Y2NCl3 (C2/m): calculated and measured properties

Volume: calculated: DFT-PBE 25.14 Å³/atom | measured: 21.86 Å³/atom (diffraction)